{"compound": "rock-salt HfC (001)", "space_group": "Fm-3m", "system": "20.9 Å film", "method": "DFT (LDA)", "density of states within about 0.2 eV of the Fermi level [states/eV per atom]": 0.119}
{"compound": "TaW2 intermetallic", "space_group": "P-3m1", "system": "(10-10) surface, 15.8 Å film", "method": "DFT (PBE)", "density of states within about 0.2 eV of the Fermi level [states/eV per atom]": 0.700}
{"compound": "ruthenium silicide Ru5Si3", "space_group": "Pbam", "system": "(100) surface, 5.2 Å film", "method": "BLYP", "density of states within about 0.2 eV of the Fermi level [states/eV per atom]": 0.973}
{"compound": "O'3-NiNaO2", "method": "DFT (PBEsol)", "density of states within about 0.2 eV of the Fermi level [states/eV per atom]": 0.183, "mean Fermi velocity [10⁵ m/s]": 1.378, "largest spin moment on one atom [μB]": 0.690, "measured": "ordered moment = 1 μB (monoclinic Jahn-Teller distorted layered structure, powder, for Ni, neutron diffraction)"}
{"compound": "In2TeSe", "system": "slab cut parallel to the (110) plane, about 9 Å thick ({100} on the underlying cubic axes)", "method": "r2SCAN+SOC", "density of states within about 0.2 eV of the Fermi level [states/eV per atom]": 0.382}
{"compound": "TiCu intermetallic", "space_group": "P-6m2", "system": "(11-20) surface, 4.1 Å film", "method": "BLYP", "density of states within about 0.2 eV of the Fermi level [states/eV per atom]": 1.324}
{"compound": "Fe2PtCo", "space_group": "Pmmm", "method": "DFT (PBE)", "density of states within about 0.2 eV of the Fermi level [states/eV per atom]": 0.994, "mean Fermi velocity [10⁵ m/s]": 3.054, "spin polarisation near the Fermi level [%]": -64.22, "largest spin moment on one atom [μB]": 2.751}
{"compound": "tantalum titanium selenide TaTi2Se6", "space_group": "C2/m", "method": "r2SCAN+SOC", "density of states within about 0.2 eV of the Fermi level [states/eV per atom]": 0.421}
{"compound": "TiAl", "space_group": "Pmmm", "method": "DFT (PBE)", "density of states within about 0.2 eV of the Fermi level [states/eV per atom]": 0.953}
{"compound": "ZrGeSb (100)", "space_group": "P4/nmm", "system": "5.7 Å film", "method": "DFT (PBE)", "remark": "doubtful", "density of states within about 0.2 eV of the Fermi level [states/eV per atom]": 0.681}
{"compound": "cobalt selenide Co3Se4", "system": "slab cut parallel to the (001) plane, about 11 Å thick, with Te for the outermost Se", "method": "DFT (LDA)", "density of states within about 0.2 eV of the Fermi level [states/eV per atom]": 0.881}
{"compound": "IrCoAl2 intermetallic", "space_group": "Fm-3m", "method": "WC", "density of states within about 0.2 eV of the Fermi level [states/eV per atom]": 0.397, "mean Fermi velocity [10⁵ m/s]": 3.460}